{"compound": "cubic cesium thorium iodide Cs2ThI6", "space_group": "Fm-3m", "system": "(111) slab, 6.9-Å-thick slab", "method": "HSE06", "computed bandgap energy [eV]": 4.30}
{"compound": "MgAgF4", "space_group": "P21/c", "system": "neutral Mg-on-Ag antisite, 24-atom cell, from the pure elements", "method": "MACE-MPA-0 (machine-learned potential)", "formation energy E_f [eV]": -6.87}
{"compound": "A15 V3Pd", "space_group": "Pm-3n", "method": "r²SCAN", "volume per atom [Å^3/atom]": 13.7, "observed": "volume = 13.96 Å³/atom (diffraction)"}
{"compound": "orthorhombic copper indium hafnium selenide CuInHfSe4", "space_group": "Imma", "system": "manganese substituting for copper, 1 of 4 replaced", "method": "PBEsol", "substitution energy E_sub [eV]": 0.25}
{"compound": "trigonal In3AlN3P", "space_group": "P3m1", "system": "(11-20) slab, 5.3-Å-thick slab", "method": "HSE12", "remark": "doubtful: this k-mesh is coarse for a metal", "conduction band minimum below the vacuum level [eV]": 4.07}
{"compound": "monoclinic tungsten oxide W3O8", "space_group": "P2/c", "method": "r²SCAN", "lattice parameter along the a axis [Å]": 5.049, "b-axis length [Å]": 5.744, "unit cell dimension c [Å]": 10.47}
{"compound": "tetragonal Ca-La-Pd compound CaLa2Pd2", "space_group": "P4/mbm", "system": "neutral calcium self-interstitial, 30-atom simulation cell, with respect to the elemental phases", "method": "HSE06", "remark": "doubtful: it includes the strain energy of another functional's geometry", "formation energy E_f [eV]": 2.72}
{"compound": "orthorhombic Ni-Cu-Al compound Ni3CuAl2", "space_group": "Cmmm", "method": "EAM (force field)", "remark": "doubtful: it relaxed to a cell whose proportions differ from the given one's by over 8%; without LO-TO splitting", "highest phonon wavenumber at q = 0 (without LO–TO splitting) [cm-1]": 302}